First-principles data

cubic silica (SiO2) (#229), (310) surface plane by r²SCAN (remark: may be polar) => surface formation energy 1.11 J/m² [measured: SiO2 (phase not stated): mean surface energy = 0.3 J/m²]
orthorhombic BiSbS4(130) slab (#36) by r2SCAN+rVV10 => surface formation energy 0.44 J/m²
trirutile-type manganese antimonate by HSE => net spin moment 0.00 Bohr magnetons per atom [measured: MnSb2O6 (trigonal chiral layered, P321): saturation moment per atom = 0.5444 μB (powder, in a saturating field, 2.4 K, pulsed-field magnetisation)]
Tl2MoO4 (C2) by r2SCAN+rVV10 => bulk modulus K 29 GPa
rhombohedral Ti3Mo2B4C4 (#166) by GGA-PBEsol => crystal density 5.97 g/cm³, signed distance to the hull of all other phases (positive above) 205 meV atom⁻¹, DOS at the Fermi level 0.03 per eV per atom
rhombohedral BaSn12Te13 (#148) by r2SCAN+rVV10 => crystal density 6.30 g/cm³, signed distance to the hull of all other phases (positive above) 21 meV atom⁻¹, cohesive energy (E_coh) 3.34 eV atom⁻¹
monoclinic BaLaPd4GeSi3 (#11) by r2SCAN, harmonic => lowest Γ-point optical phonon frequency (r2SCAN, negative if imaginary) 17 cm-1, highest Γ-point phonon frequency without LO-TO splitting (r2SCAN) 362 cm-1, minimum r2SCAN phonon frequency at cell-doubling zone-boundary points (negative if imaginary) -27 cm-1, wavenumber of the largest imaginary mode at the r²SCAN level (written as negative, 0 if absent) -27 cm-1, highest phonon frequency calculated with r2SCAN 364 cm-1
orthorhombic Cd5Fe6O14 (#36) by r²SCAN => crystal density 5.52 g/cm³, signed distance to the hull of all other phases (positive above) 85 meV atom⁻¹, cohesive energy (E_coh) 4.35 eV atom⁻¹
rhombohedral Sc10V10C19 (#166) by r²SCAN => average volume per atom 10.9 Å^3/atom
alpha-calcium fluoride by HSE => calculated smallest direct band-gap energy Eg,dir 9.81 eV [measured: smallest direct gap = 12.1 eV (far-UV reflectance)]
cubic Nb6PdZn (#200) by r2SCAN+rVV10 => crystal density 8.88 g/cm³, signed distance to the hull of all other phases (positive above) 57 meV atom⁻¹, cohesive energy (E_coh) 5.95 eV atom⁻¹, DOS at the Fermi level 1.30 per eV per atom
monoclinic FeSi16C15 (#8) by r²SCAN => G 162 GPa, tensile modulus 385 GPa
CaMg2As2 (P-3m1) by r²SCAN => crystal density 3.40 g/cm³, signed distance to the hull of all other phases (positive above) -107 meV atom⁻¹, cohesive energy (E_coh) 3.39 eV atom⁻¹ [measured: density = 3.4 g/cm³ (Al2CaSi2 type, X-ray density)]
rhombohedral Ca2LaTaO6 (#146) by r²SCAN => average volume per atom 14.0 Å^3/atom
orthorhombic sodium tungstate (Na2WO4) (#70) by r²SCAN => G 13 GPa, tensile modulus 35 GPa
orthorhombic NaCaSbO4 (#60) by r²SCAN => bulk modulus K 99 GPa